Sr₂SnS₃F₂ (Pnma) / rVV10 / volume per atom: 21.3 A^3/atom [experimental value: volume = 20.79 Å³/atom (diffraction)]
thallium chloride (Pm3̄m) / HSE06+D3 (remark: D3 may have made this false) / unit-cell edge length a: 3.794 Å [experimental value: a = 3.834 Å (CsCl type, 298 K)]
zinc selenide / r²SCAN / shear modulus of a randomly oriented polycrystal: 30.1 GPa / polycrystalline elastic modulus E: 78.2 GPa / Poisson's ratio (polycrystalline average): 0.300 / stiffness matrix element C11: 90.1 GPa / stiffness matrix element C12: 52.7 GPa / stiffness matrix element C13: 52.7 GPa [experimental value: shear modulus = 28.5 GPa (polycrystal), Young's modulus = 75.4 GPa (polycrystal, ultrasonic pulse-echo overlap), Poisson's ratio = 0.28 (zinc blende), C11 = 89.5 GPa (cubic, single crystal, 300 K, ultrasonic), C12 = 48.8 GPa (cubic ZnS structure)]
spinel-type potassium tetracyanomercurate / revPBE+D3 / stiffness matrix element C33: 18.6 GPa / stiffness matrix element C44: 1.5 GPa / stiffness matrix element C66: 1.5 GPa
Tl2O (R-3m) / revPBE+D3 / calculated E_g (direct): 0.50 eV
bixbyite indium oxide / PET-OMAD, Reuss's bound at 300 K, on a structure that the potential relaxed and DFT didn't / bulk elastic modulus: 148 GPa [experimental value: bulk modulus = 184 GPa (powder, synchrotron XRD in diamond anvil cell at room temperature)]
orthorhombic strontium plumbate (Pnma) / r²SCAN+rVV10, corrected for spin-orbit coupling / enthalpy of formation: -1.95 eV per atom [experimental value: formation enthalpy = -949.4 kJ/mol (powder, 298.15 K, isoperibol solution calorimetry in 6M HCl)]
perovskite potassium cobalt fluoride (Pm3̄m) / PBE+U / unit-cell edge length a: 4.137 Å [experimental value: a = 4.08 Å (perovskite, cubic perovskite cell)]
TlHgCl₃ (Pnma) / HSE06+D3 (remark: D3 may have made this false) / volume per atom: 27.8 A^3/atom
spinel nickel chromite (Fd3̄m) / r²SCAN (remark: in its own antiferromagnetic order) / net magnetization: 0.00 Bohr magnetons per atom [experimental value: saturation moment per atom = 0.0471 μB (spinel, 4 K)]
CsNbB2O6 (Pmn21) / PBE0 / calculated E_g (direct): 6.09 eV
rhombohedral boron carbide / PBE+D3 / bulk elastic modulus: 232 GPa [experimental value: bulk modulus = 248 GPa]
iridium(III) sulfide (Pbcn) / r²SCANh / calculated E_g (direct): 1.76 eV
hexaindium heptasulfide (P2₁/m) / vdW-DF-cx / enthalpy of formation: -0.58 eV per atom
CsPbI2Br (Pnma) / r²SCAN / cohesive energy: 2.76 eV per atom
Cs₂MgGe₃Se₈ (P2₁2₁2₁) / HSE / enthalpy of formation: -0.83 eV per atom
rutile zinc fluoride / r²SCAN / calculated energy band gap: 4.23 eV [experimental value: band gap = 7.0 eV]
tantalum (Im3̄m) / revTPSS / volume per atom: 17.7 A^3/atom [experimental value: volume = 18.06 Å³/atom (diffraction)]
iron(II) iodide (P3̄m1) / HSEsol / volume per atom: 32.4 A^3/atom
β-strontium cyanamide (R3̄m) / revTPSS / unit-cell edge length a: 3.998 Å / c: 15.095 Å [experimental value: a = 3.973, c = 15.028 Å (293 K, diffraction)]
magnesium thiogallate (C2/c) / GGA-PBEsol / optical dielectric constant: 5.85
EuOs₄Sb₁₂ (Im3̄) / GGA-PBE / unit-cell edge length a: 9.433 Å [experimental value: a = 9.319 Å (X-ray diffraction)]
rutile tin dioxide / GGA-PBEsol / enthalpy of formation: -1.74 eV per atom [experimental value: formation enthalpy = -138.8 kcal/mol (rutile)]
cadmium silicon phosphide (I4̄2d) / r²SCAN+D4 / P-wave velocity: 5.97 km s⁻¹ / shear-wave speed: 3.27 km s⁻¹ / Debye temp.: 389 K [experimental value: Debye temperature = 282 K (chalcopyrite)]
melilite-type strontium magnesium disilicate / RPBE / unit-cell edge length a: 8.176 Å / c: 5.296 Å [experimental value: a = 8.011, c = 5.164 Å (293 K, diffraction)]
LiCa₃OsO₆ (R3̄c) / optB88-vdW / Os spin magnetic moment m_s: 1.22 μ_B [experimental value: ordered moment = 2.2 μB (for Os, neutron powder diffraction)]
vanadium(III) chloride (R3̄) / r²SCANh / V spin magnetic moment m_s: 1.74 μ_B
PbFeO(BO₃) (Pnma) / B3LYP / volume per atom: 13.3 A^3/atom [experimental value: volume = 12.39 Å³/atom (293 K, diffraction)]
indium nitride, single point on the r2SCAN geometry / AFQMC (remark: in a supercell of 12 atoms, carried to the infinite crystal by the RPA) / volume per atom: 15.5 A^3/atom [experimental value: volume = 15.39 Å³/atom (diffraction)]
B1 strontium sulfide, structure from r2SCAN with the rVV10 vdW correction / HSE (remark: on the structure from r²SCAN+rVV10) / optical dielectric constant: 4.21 [experimental value: electronic permittivity = 4.36 (rock-salt)]
zinc diarsenide (P2₁/c) / GGA-PBEsol / unit-cell edge length a: 9.210 Å / unit-cell edge length b: 7.664 Å / c: 8.003 Å / interaxial angle β: 102.57 deg [experimental value: a = 9.287, b = 7.691, c = 8.01 Å (X-ray diffraction, on the paper's own axes)]
infinite-layer LaNiO₂ / r²SCAN+rVV10 / shear modulus of a randomly oriented polycrystal: 76.5 GPa / polycrystalline elastic modulus E: 199 GPa / Poisson's ratio (polycrystalline average): 0.299 / stiffness matrix element C11: 334 GPa / stiffness matrix element C12: 144 GPa / stiffness matrix element C13: 72.9 GPa